Simulation summary

Calculations on yttrium orthoaluminate (space group R-3c) (-1.2% strain applied along the [0001] axis) with DFT (LDA) yield a computed E$_{gap}$ of 4.99 eV.

With DFT (LDA), we obtain for AlB$_5$N$_6$ (space group R32) (remark: doubtful) a m$_e$* of 1.00 m₀.

With PBE+U, we obtain for Eu$_2$Nb$_3$O$_{10}$Rb (space group P4/mmm) a largest single-site spin moment (m$_{max}$) of 6.680 μ_B.

With PET-OMat-S (machine-learned potential), we obtain for GeN$_8$Si$_5$ (space group Pm) (+1% equibiaxial strain in (010), other strain components zero) an E$_{strain}$ of 3.709 meV atom⁻¹ and a mean in-plane stress σ$_∥$ (positive = tensile) of 5.271 GPa.

Calculations on wurtzite gallium antimonide (space group P6$_3$mc) (under an applied pressure of 2 GPa) with DFT-HSE06 yield a computed direct band gap of 0.825 eV. Experimentally, GaSb (P63mc) has a band gap of 0.84 eV (nanostructure, monochromated valence EELS onset).

Calculations on α-cristobalite silica (space group P4$_1$2$_1$2) with DFT (LDA) yield a computed direct band gap of 5.738 eV. In the lab, SiO2 (P42/mnm) shows an optical gap of 8.75 eV (single crystal, 290 K, optical absorption threshold).

Calculations on MgNiFe4O8 (space group R3m) with DFT-HSE06 (remark: not the ground state) yield a largest single-site spin moment (m$_{max}$) of 4.234 μ_B.

With PBE+U, we obtain for F$_5$MnPb (space group C2/c) a largest single-site spin moment (m$_{max}$) of 3.840 μ_B.

Calculations on BeCd$_3$Se$_2$Te$_2$ (space group P3m1) with SevenNet-l3i5+D3(BJ) (machine-learned potential) yield a bulk modulus B of 47 GPa.

With DFT-PBEsol, we obtain for As$_2$Fe$_2$K (space group I4/mmm) (-1% strain applied along the [100] axis) a lattice parameter c of 13.93 angstrom, a calculated density of 5.306 g/cc, a mean distance to the closest neighbouring atom of 2.511 angstrom, a shortest K–neighbor distance in the first coordination shell of 3.332 angstrom, a longest K–neighbour distance in the first coordination sphere of 3.953 angstrom and a mean transverse normal strain of 0.410 %. Experimentally, unstrained As2Fe2K (I4/mmm) has c = 13.861 Å.

With DFT-PBE, we obtain for Bi$_2$Li (space group Cmcm) an electronic DOS in a window of about ±0.2 eV centered on the Fermi energy of 0.413 states/eV per atom.

Calculations on C$_5$Cr$_4$Hf (space group R-3m) with DFT-PBE (remark: doubtful) yield an electronic DOS in a window of about ±0.2 eV centered on the Fermi energy of 0.496 states/eV per atom.

With rVV10, we obtain for β-magnesium chloride (space group P-3m1) ((0001) in-plane biaxial strain of +1.5%) (remark: without LO-TO splitting) a top zone-centre optical mode of 319 cm⁻¹.

With DFT-r2SCAN, we obtain for K$_{14}$MnNiO$_9$ (space group P3) a net spin moment of 0.28 μB/atom.

Calculations on an isolated sheet of Se$_4$SnTi (same cell size and shape as SnGeSe$_4$) with RPBE+SOC yield an electronic DOS in a window of about ±0.2 eV centered on the Fermi energy of 0.258 states/eV per atom.

Calculations on Si$_4$Ti$_3$Zr (space group Pm) (under an applied pressure of 2 GPa) with DFT (LDA) yield a volume of 14.7 Å^3/atom.